Simulation summary

Formula  Symmetry  System  Functional  Remark  Result  observed
the reaction Mo(Cp)* → Mo(cyclo[CCHCHCHCH])* + H* on Mo(111)  -  -  r²SCAN+rVV10//rev-vdW-DF2  this method puts whole depositions too far uphill  reaction energy (each species adsorbed separately) 0.19 eV  -
clean a-InGaZnO4 slab  -  Cl atom (bonded to Al, and to Zn of the surface) of intact adsorbed AlMe2Cl, coverage 0.86 per nm²  r²SCAN ΔSCF on r²SCAN+rVV10 geometries  not checked against measurements; one small patch, and a learned potential made the glass; at best metastable, as a reacted form is lower  core-level Cl 2p3/2 binding-energy shift (relative to Cl bonded to Al in gaseous AlMe2Cl) -0.15 eV; initial-state part of the Cl 2p3/2 shift (relative to Cl bonded to Al in gaseous AlMe2Cl) 1.43 eV; final-state (screening) part of the Cl 2p3/2 shift (relative to Cl bonded to Al in gaseous AlMe2Cl) -1.58 eV  -
gas-phase reaction AlH2(EtCp) → AlH2(CH3) + cyclo[C(CH2)CHCHCHCH]  -  -  ωB97M-V//PBE0-D3(BJ)  not checked against measurements  reaction enthalpy at 298 K 166.0 kJ/mol  -
amorphous TiO2 with 4.1 OH per nm²  -  reaction O-H* + RuO4 → O-RuO3(OH)*, 1.46 nm² cell, gas at 10 Pa  transition-state theory on HSE06-D3(BJ)//r²SCAN+rVV10  r2SCAN+rVV10 missed its lab check on sticking probabilities; one patch of a glass that a learned potential made  Arrhenius activation energy of the reaction from the adsorbed state (250 °C) 1.40 eV; log10 of the rate constant of the reaction from the adsorbed state in s⁻¹ (250 °C) -2.0; log10 of the forward rate per site in s⁻¹, ignoring the reverse reaction (250 °C) -9.2  -
Ru  P63/mmc  free-standing 2.35 nm thick (10-10) film, 20 atomic layers, both faces Ru-terminated and cut 0.78 Å above the next layer, 300 K, current along [1-210], by projection on atomic spheres  r2SCAN  magnetic here, unlike the bulk, perhaps spuriously; functionals differ widely on its moments  share of the ballistic conductance (layer 1 from the top) 6.6 %; share of the ballistic conductance (layer 2 from the top) 6.3 %; share of the ballistic conductance (layer 3 from the top) 5.5 %; share of the ballistic conductance (layer 4 from the top) 4.7 %; share of the ballistic conductance (layer 5 from the top) 4.7 %; share of the ballistic conductance (layer 6 from the top) 4.9 %  -
clean Si(111)-2×2 with adatoms  -  band of the rock of SiH3 bonded to Si (2 modes per cell) at the reacting site after the step Si2H6(g) → Si2H5* + H* (at an adatom and the nearest rest atom (bare Si and bare Si)), 1.5 nm² cell  r²SCAN+rVV10  the product may have lower forms  share of the named motion in the band 57 %  -
the gas-phase dissociative ionization e⁻ + MnCl → Mn⁺ + Cl + 2 e⁻  -  -  B2GP-PLYP-D3(BJ)//ωB97X-D3(BJ)  not checked against measurements  thermochemical threshold energy at 0 K 10.77 eV  -
SiH2F2* dissociation to SiHF2* and H* on Mo/Si-terminated t-MoSi2(110)  -  -  harmonic transition-state theory on rev-vdW-DF2  this method missed its lab check on barriers; it probably has a faster way to split  log10 of the forward rate constant in s⁻¹ (200 °C) 12.6; log10 of the forward rate constant in s⁻¹ (300 °C) 12.7; log10 of the forward rate constant in s⁻¹ (400 °C) 12.8; log10 of the backward rate constant in s⁻¹ (300 °C, per site at unit coverages) 12.4; log10 of the reaction probability per collision from the gas (300 °C) 0.0  -
isolated slab with 6 metal-atom layers built from bulk ferroelectric Pca21 ZrO2 in the (100) orientation  -  polar axis c, with 1 H2O taken up on each face per 26 Å² cell  r²SCAN+rVV10  not checked against measurements  mean cation Bader charge in cation layer 1 (counted from the surface, mean of both faces) 2.66 e; mean cation Bader charge in cation layer 2 (counted from the surface, mean of both faces) 2.68 e; mean cation Bader charge in cation layer 3 (counted from the surface, mean of both faces) 2.68 e  -
pseudomorphic Ta on Zr(0001)  -  -  RPBE  the same calculation in r2SCAN+rVV10 missed its lab check on wetting; the slab's magnetism may be an artefact; a layer relaxed to another structure in this method  energy per atom to bury the first monolayer under the substrate's top layer -0.48 eV  -
zinc-blende ZnSe  F-43m  -  HSE06 (partly with r²SCAN force constants) + 3- and 4-phonon and isotope scattering  not checked against measurements  mean phonon scattering rate at 300 K (0.5 THz) 4.9 ns⁻¹; mean phonon scattering rate at 300 K (1 THz) 9.6 ns⁻¹; mean phonon scattering rate at 300 K (1.5 THz) 32 ns⁻¹; mean phonon scattering rate at 300 K (2 THz) 69 ns⁻¹; mean phonon scattering rate at 300 K (3 THz) 88 ns⁻¹  -
Au2InGa2  P63/mmc  -  r2SCAN  -  lattice constant a 4.222 Å; lattice constant c 13.058 Å  a = 4.205, c = 12.967 Å (powder X-ray diffraction)
(101) surface of α-cristobalite SiO2 with 4.9 F/nm²  -  1.63 nm² cell  r²SCAN+rVV10  -  highest occupied level of the slab (relative to vacuum) -9.39 eV; lowest unoccupied level of the slab (relative to vacuum) -2.32 eV  -
Ga dangling bond (backed by three N) with added OH near the interface of SiO2 on the polar faces of GaN  -  0.7 Å into the GaN from interface 1, the Ga face, (0001), of GaN against SiO2  HSE06  one site in one model; the defect moves or rebonds away from this site; this method missed its lab check  isotropic Ga-69 hyperfine coupling of the atom with the most spin (charge state +1) 3102.9 MHz  -
amorphous phase of In-Ga-Zn-O with 3:1:1 cation stoichiometry  -  Ga atom (bonded to 4 O; 3.43 Å from the defect) at an O vacancy (charge 0; the missing O was bonded to 2 In and 1 Zn; nearest metals In at 2.0 Å, Zn at 2.1 Å, In at 2.6 Å, In at 2.7 Å and Ga at 3.4 Å)  LAK on r²SCAN geometries  such values missed their lab check; a learned potential made the glass; it may ionize in a larger cell  quadrupole coupling C_Q of ⁷¹Ga 24.8 MHz  -
Al(Me-amd)Cl adsorbed on Al/Ni-terminated NiAl(110)  -  Me-amd: N,N'-dimethylacetamidinate  r²SCAN+rVV10//rev-vdW-DF2  the same calculation in rev-vdW-DF2 missed its lab check  formation energy (against Al(s), CH4(g), NH3(g), HCl(g) and H2(g)) 1.05 eV  -
gas-phase ion-pair formation e⁻ + (CF3)2C=CH2 → CF3CCH2⁻ + CF3⁺ + e⁻  -  parent molecule: hexafluoroisobutene  r²SCAN-D4//ωB97X-D3(BJ)  not checked against measurements  thermochemical threshold energy at 0 K 11.56 eV  -
a-Al2O3 with an OH site density of 7.2 sites/nm²  -  reaction [C5H7O2]* + HfCl4 → Cl* + [C5H7O2]HfCl3* at a full inhibitor layer of acetylacetone (enol) (bound by Hacac + OH* → C5H7O2* + H2O; 3.6 per nm²), 1.11 nm² cell, gas at 10 Pa  transition-state theory on HSE06-D3(BJ)//r²SCAN+rVV10  not checked against measurements; a product has no bond to the surface, and might desorb; an unconfirmed saddle; one patch of a glass that a learned potential made; the slab has a lower form; with estimated vibrations  log10 of the net rate per site in s⁻¹, ignoring competing reactions (150 °C) -3.8; log10 of the net rate per site in s⁻¹, ignoring competing reactions (250 °C) -0.6; log10 of the net rate per site in s⁻¹, ignoring competing reactions (350 °C) 1.3  -
interstitial H atom just below the stepped (211) surface of iridium  -  the most weakly bound atom of an adsorbed layer of 9.6 H atoms/nm² (7 per cell), with the others left on the surface, most stable site 2.15 to 4.3 Å deep  rev-vdW-DF2  this method missed its lab check on pure metals  energy relative to H on the surface 1.48 eV  -
conversion of adsorbed Rh(CH3)(CO)2 and adsorbed hydrogen into adsorbed Rh(CO)2 and adsorbed CH4 on Rh(211)  -  -  rev-vdW-DF2  this method missed its lab check  activation barrier from the separately adsorbed reactants 0.72 eV  -
ZrO2 in the polar orthorhombic Pca2_1 structure with Gd replacing 6.25% and Ge replacing 3.12% of the cations, charge-balanced by vacancies on 1.56% of the O sites  -  stress-free, one quasi-random Zr29Gd2GeO63 cell, single domain, axis 1 the long one and 3 along the polarization as counted from fluorite  PBEsol  not checked against measurements  elastic constant C44 62 GPa; elastic constant C55 58 GPa; elastic constant C66 97 GPa  -
tetragonal (P42/nmc) Hf0.25Zr0.75O2 with Sr on 3.12% of the cation sites and compensating vacancies on 1.56% of the O sites  -  stress-free, one quasi-random Zr24Hf7SrO63 cell  r²SCAN+rVV10  the tetragonal cell is distorted, and is tetragonal only on average  effective coordination number of O 3.4; mean bond length of O 2.151 Å  -
clean cobalt (0001) surface  -  reaction [C6H5N]H* + Ru(EtCp)2 → [C6H5N]Ru(EtCp)* + EtCpH (Ru(EtCp)2 = bis(ethylcyclopentadienyl)ruthenium) at a full inhibitor layer of aniline (bound by aniline → C6H6N* + ½ H2; 2.0 per nm²), less one molecule per cell,, 1.47 nm² cell, gas at 10 Pa  transition-state theory on rev-vdW-DF2//r²SCAN+rVV10  not checked against measurements; with estimated vibrations  log10 of the rate constant of the reaction from the adsorbed state in s⁻¹ (250 °C) -7.1  -
N(CH3)2 adlayer/HfSi(210) (Si-terminated, b < c < a)  -  1.07 nm² cell  rev-vdW-DF2  not checked against measurements  mean formation energy per adsorbate (0.9 per nm², against CH4(g), NH3(g) and H2(g)) 0.99 eV; mean formation energy per adsorbate (1.9 per nm², against CH4(g), NH3(g) and H2(g)) 0.96 eV; mean formation energy per adsorbate (2.8 per nm², against CH4(g), NH3(g) and H2(g)) 0.98 eV; mean formation energy per adsorbate (3.7 per nm², against CH4(g), NH3(g) and H2(g)) 0.98 eV; mean formation energy per adsorbate (4.7 per nm², against CH4(g), NH3(g) and H2(g)) 1.08 eV; mean formation energy per adsorbate (5.6 per nm², against CH4(g), NH3(g) and H2(g)) 1.41 eV  -
amorphous Ga-Zn oxide (Ga:Zn = 1:1)  -  Ga atom (neighbours O at 1.85, 1.86 and 1.87 Å; H at 1.70 Å; nearest metal Ga at 3.06 Å; 1.7 Å from the defect) at an O vacancy holding one H (charge 0; as H on metal; the missing O was bonded to 2 Ga and 1 Zn; nearest metals Ga at 1.8 Å, Ga at 2.0 Å, Zn at 2.4 Å, Ga at 3.6 Å and Ga at 3.7 Å)  HSE06 on r²SCAN geometries  not checked against measurements; a learned potential made the glass; this method's Ga and In couplings were 30 to 70% too small in two measured radicals; the isotropic part lacks core polarization; this form is never the stable one in HSE06  isotropic ⁶⁹Ga hyperfine coupling 371 MHz; principal ⁶⁹Ga hyperfine value (smallest in size) 353 MHz; principal ⁶⁹Ga hyperfine value (middle in size) 354 MHz; principal ⁶⁹Ga hyperfine value (largest in size) 407 MHz  -
third intermediate in the aqueous cleavage of the Ge-Si bond of Ge(SiH3)F2-SiH3 (a cluster model of SiGe) by F⁻  -  3 further explicit waters, etchant at 1 mol/L, associative path; at this point: with the bond broken and a new group on the center  B3LYP-D4/C-PCM  -  Ge-Si distance (bond to the leaving group) 4.275 Å; Ge-O distance (new bond) 2.035 Å; angle between the new bond and the bond to the leaving group 46 degrees  -
aqueous-phase Si-N cleavage by HF + AcOH in Si(NHSiH3)2F-NHSiH3 (SiN cluster model)  -  3 further explicit waters, etchant at 1 mol/L, its parts already together, associative path  LC-ωPBE-D3(BJ)/SMD//B3LYP-D4  this method missed its lab check; ωB97M-V's Si-N barriers are far below those from measured etch rates  Gibbs energy barrier at 25 °C (largest rise from the reactants or any minimum reached first) 49.2 kJ/mol; log10 of the Eyring rate per bond in s⁻¹ (25 °C, 1 mol/L of preassociated etchant) 4.2  -
monoclinic HfO2  -  Ni_{Hf} center, net spin 1 μB at charge +1 and 2 μB at charge 0  HSE06 + one-dimensional multiphonon theory  the same atoms are lower as another defect; the spin is unsure; the carrier changes its orbital on the way; the host also self-traps holes; from an extrapolated curve; such values missed their lab check badly, and real capture can be far faster  direct multiphonon capture cross-section at 300 K (hole capture at charge 0) 1.7e-16 cm²; direct multiphonon capture cross-section at 150 K (hole capture at charge 0) 1.8e-16 cm²; direct multiphonon capture cross-section at 450 K (hole capture at charge 0) 1.7e-16 cm²; direct multiphonon capture coefficient at 300 K (hole capture at charge 0) 1.1e-09 cm³/s; activation energy of the capture cross-section near 300 K (hole capture at charge 0) 0.00 eV  -
organosilicate glass (SiCOH) with CH3/Si = 2/3 (Si27C18O45H54 model)  -  reaction Si-CH3 + HCl → Si-Cl + CH4 of one molecule with one Si-CH3 bond, at one 1.85 Å bond picked as typical, with the attacked Si bonded to 3 O and 1 C, and the leaving C to 3 H and 1 Si at angles of 108°, 112° and 113° to the bond  transition-state theory on r²SCAN+rVV10  not checked against measurements; the glass is a bond-switching model; no tunnelling or back reaction  log10 of the prefactor in s⁻¹ (including the zero-point term, 25 °C) 11.8; log10 of the rate constant in s⁻¹ (once the molecule is beside the bond, 400 °C) -2.7; log10 of the rate per bond in s⁻¹ (in equilibrium with the gas at 1 bar, 400 °C) -7.1; log10 of the prefactor in s⁻¹ (including the zero-point term, 400 °C) 12.2; log10 of the rate constant in s⁻¹ (once the molecule is beside the bond, 900 °C) 3.7; log10 of the rate per bond in s⁻¹ (in equilibrium with the gas at 1 bar, 900 °C) -1.6  -
Ba-substituted perovskite SrTiO3 (1 Ba on Sr sites per 4 formula units)  -  (001) film at -1% biaxial strain, space group P4mm  HSE06 on r²SCAN+rVV10 geometries  not checked against measurements; for one orientation of the dopants  calculated band gap 3.40 eV  -
amorphous phase of In-Ga-Zn-O with 2:1:2 cation stoichiometry  -  In atom (bonded to 5 O and 1 H; to 6 O without the defect; 2.31 Å from the defect) at an O vacancy holding one H (charge -1; as H on metal; the missing O was bonded to 2 In, 1 Ga and 1 Zn; nearest metals Zn at 1.9 Å, In at 2.0 Å, In at 2.5 Å, Ga at 2.6 Å and Zn at 3.2 Å)  LAK on r²SCAN geometries  such values missed their lab check, which had only other elements; a learned potential made the glass; metals trap two of the electrons, and in HSE06 such forms are almost never as stable as charge +1  quadrupole coupling C_Q of ¹¹⁵In 197 MHz  -
GaN  F-43m  Na in an interstitial site at the intrinsic (111) stacking fault, charge +1  r2SCAN  -  Bader charge of Na (on the lowest site in the fault) 0.79 e; distance from Na to its nearest atom (on the lowest site in the fault) 2.129 Å; Bader charge of Na (far from the fault) 0.77 e; distance from Na to its nearest atom (far from the fault) 2.02 Å  -